At the DFT (PBEsol) level, CuAu-type NbIr (-1.6% biaxial strain in the (100) plane) shows an atomic volume of 15.2 Å³ per atom. In experiments on unstrained NbIr (P4/mmm), the volume is 15.66 Å³/atom (diffraction).
At the PET-OMAD-S (machine-learned potential) level, RbBe4As3 (P4/mmm) (remark: without LO-TO splitting) shows a highest phonon wavenumber at q = 0 (without LO–TO splitting) of 543 1/cm.
According to r2SCAN meta-GGA, Rh5GaP (P4/mmm) has an atomic volume of 13.9 Å³ per atom.
According to SCAN, CaSbAsO6 (P312) has an electron effective mass of 0.42 m₀.
At the G0W0+BSE level, MgZn3S3Se (Cm) shows a BSE refractive index at 589 nm of 2.397.
At the DFT (PBEsol) level, Nb2PtPd3 (Pmm2) (+1.5% biaxial strain in the (100) plane, other dimensions held) shows a DOS near E_F (about ±0.2 eV) of 0.621 states/eV per atom, a total energy per atom referenced to zero strain of 11.07 meV per atom and a mean in-plane stress σ_∥ (positive = tensile) of 7.708 GPa.
According to rev-vdW-DF2, CuH4WNTe4 (I-4) has a hole conductivity effective mass (directional harmonic mean) of 0.871 m₀, a Hill-averaged shear modulus G_H of 7.71 GPa, a modulus of elasticity (Hill average) of 20.53 GPa, an elastic constant C11 of 25.66 GPa and an elastic constant C12 of 17.50 GPa.
At the mBEEF level, MoAl2 (P6422) shows a DOS near E_F (about ±0.2 eV) of 0.725 states/eV per atom.